Bulk modulus, by material and method

delta-AlO(OH) (Pmn21): calculated: DFT (PBEsol) 178.8 GPa; DFT (PBE) 151 GPa; PBE0 169 GPa | lab: 162.9 GPa (single crystal, Brillouin scattering); 152 GPa (powder, static compression)
trigonal Mg3Bi2: calculated: PBE0 41.3 GPa; DFT (PBEsol) 40.13 GPa; DFT (PBE) 36.84 GPa | lab: 37 GPa (trigonal CaAl2Si2-type, 300 K, equation of state fit to powder XRD); 38.4 GPa (resonant ultrasound spectroscopy)
delafossite CuAlO2 (R-3m): calculated: DFT (PBE) 167.9 GPa; HSE06 hybrid DFT 183 GPa; DFT-LDA 195.8 GPa | lab: 200 GPa (high-pressure X-ray diffraction)
beta-Cs2SO4: calculated: r2SCAN meta-GGA 27 GPa | lab: 28.4 GPa
rhombohedral Sb2Te3 (R-3m): calculated: DFT (PBE) 16.3 GPa; DFT (PBEsol) 37.4 GPa; PBE0 16.1 GPa | lab: 44.8 GPa (single crystal); 36.1 GPa (alpha, rhombohedral, powder, equation of state from earlier experiments); 40 GPa (equation of state with B' = 4.0); 30.2 GPa (powder, high-pressure X-ray diffraction)
cristobalite-type BAsO4 (I-4): calculated: r2SCAN meta-GGA 58 GPa; DFT-LDA 56.93 GPa; DFT (PBE) 53 GPa | lab: 49 GPa (powder, high-pressure X-ray diffraction)
NaClO3 (P213): calculated: DFT (PBEsol) 26.1 GPa; DFT (PBE) 22.9 GPa; PBE0 25.1 GPa | lab: 25.9 GPa (single crystal, 298 K, from single-crystal elastic constants); 25.6 GPa (298 K, adiabatic); 24.6 GPa (isothermal); 26 GPa (single crystal, 298 K, from single-crystal elastic constants)
α-Sr2VO4 (I4/mmm): calculated: r2SCAN meta-GGA 148 GPa; r²SCAN+rVV10 153 GPa; r²SCAN+U 131 GPa | lab: 135 GPa (powder, Vinet fit)